Simulation summary

[DFT-PBEsol] Hg3SnSe4 (I-42m), uniaxially strained by +1% along [100]: mean atomic volume = 30.9 Å3/atom
[DFT (LDA)] carbon dioxide (P42/mnm): mean atomic volume = 12.3 Å3/atom [observed: CO2 (Pa-3): volume 14.82 Å³/atom (150 K, diffraction)]
[rev-vdW-DF2] Sn4S3Se (Amm2), at 1.5 GPa: mean atomic volume = 23.9 Å3/atom
[DFT-PBEsol] ZrLiCsF6 (P312): mean atomic volume = 18.5 Å3/atom
[r2SCAN+SOC] PtNiMo2 (Pmm2), under an applied pressure of 2 GPa: mean atomic volume = 14.0 Å3/atom
[r2SCAN+D3(BJ)] Re3W2S6Se4 (Cm), under an applied pressure of 2 GPa: mean atomic volume = 18.2 Å3/atom
[DFT-PBEsol] Pt3AuZn4 (P4/mmm), +0.5% uniaxial strain along [100]: mean atomic volume = 14.4 Å3/atom
[MACE-MPA-0 (machine-learned potential)] TiCo5 (Cm), +1.5% biaxial strain in the (010) plane: mean atomic volume = 11.8 Å3/atom
[DFT-PBEsol] Mg8Cd2Se3STe6 (Pm): mean atomic volume = 30.1 Å3/atom
[DFT-HSE06] AuScCd (P-62m): mean atomic volume = 20.1 Å3/atom
[DFT-r2SCAN] Ca2RuPdZn (Imm2): mean atomic volume = 20.7 Å3/atom
[r2SCAN+rVV10] HfMo3Se2Te6 (P3m1), -2.4% uniaxial strain along [0001]: mean atomic volume = 25.1 Å3/atom
[DFT-PBEsol] AlSc4SeS2 (P2/m): mean atomic volume = 18.7 Å3/atom
[DFT (LDA)] ZnIrFeTi (F-43m), parallel spin configuration: mean atomic volume = 12.7 Å3/atom
[SOGGA] W3Mo5Al (Imm2): mean atomic volume = 15.3 Å3/atom
[DFT-r2SCAN] Sn4CSi3 (Amm2), +0.5% biaxial strain in the (001) plane: mean atomic volume = 24.4 Å3/atom